Simulation summary

VCrRh10 intermetallic [Imm2] by HSE06 (remark: doubtful: it includes the strain energy of another functional's geometry) => heat of formation -0.07 eV/atom
Ni4Cu5Ru3 intermetallic [P3m1] by PBEsol => heat of formation 0.28 eV/atom
Ca2TaPt4Si3 (calcium tantalum platinum silicide) [P-4m2] by MS2 (remark: doubtful: it includes the strain energy of another functional's geometry) => heat of formation -0.74 eV/atom
BiSb3Te6 [C2/m], C2/m site ordering, fraction of unlike pairs = 37% by PET-OMat-S (machine-learned potential) => heat of formation -0.02 eV/atom
NaNbO2 [P-6m2] by r2SCAN => heat of formation -2.40 eV/atom
anti-rutile dititanium nitride by mBEEF => heat of formation -1.38 eV/atom; vs experiment: formation enthalpy -397.4 kJ/mol (handbook value quoted as experimental)
LiTiPtGa intermetallic [F-43m] by MACE-MPA-0 (machine-learned potential) => heat of formation -0.78 eV/atom
TiMnCo4Si2 [P4/nmm] by r2SCAN (remark: doubtful: it includes the strain energy of another functional's geometry) => heat of formation -0.61 eV/atom